{"formula": "GaAl₂P₃", "sg": "P3m1", "case": "(112̄0) surface plane, d_slab = 9.7 Å", "xc": "HSE06 hybrid DFT", "calculated energy band gap [eV]": 1.65}
{"formula": "InGaAlAs₃", "sg": "Cm", "xc": "DFT (PBE)", "calculated energy band gap [eV]": 0.33}
{"formula": "cadmium dichloride", "sg": "P4̄m2", "case": "nanosheet, 5 monolayers", "xc": "DFT-LDA", "calculated energy band gap [eV]": 2.84, "observed": "bulk CdCl2 (R-3m): band gap 6.4 eV (single crystal, near-normal-incidence reflectance)"}
{"formula": "Co₆MoSi₆", "sg": "P6/mmm", "xc": "DFT (PBE)", "calculated energy band gap [eV]": 0.00}
{"formula": "chalcopyrite BeGeAs₂", "xc": "HSE06@PBE", "calculated energy band gap [eV]": 1.17}
{"formula": "TaSn₂S₃Se₃", "sg": "Cm", "case": "nanosheet, 2 monolayers", "xc": "optB86b-vdW", "calculated energy band gap [eV]": 0.00}
{"formula": "In₃Te₄", "sg": "R3̄m", "xc": "LDA (VWN)", "calculated energy band gap [eV]": 0.00}
{"formula": "Ge₂BiSbTe₅", "sg": "Cm", "xc": "HSE06 hybrid DFT", "remark": "doubtful: the cell's symmetry or starting geometry may have kept it from a lower structure", "calculated energy band gap [eV]": 0.38}
{"formula": "SbGaSe2Te", "sg": "R3m", "case": "sheet, 1 layer", "xc": "r2SCAN meta-GGA", "calculated energy band gap [eV]": 0.23}
{"formula": "ScTaO4", "sg": "I-4m2", "case": "(100) surface, 5.9 Å film", "xc": "r2SCAN meta-GGA", "calculated energy band gap [eV]": 2.63}
{"formula": "Sn4S5TeSe2", "sg": "Cm", "xc": "DFT (PBEsol)", "calculated energy band gap [eV]": 0.00}
{"formula": "BiSbTe₃", "sg": "R3m", "xc": "HSE06 hybrid DFT", "calculated energy band gap [eV]": 0.33}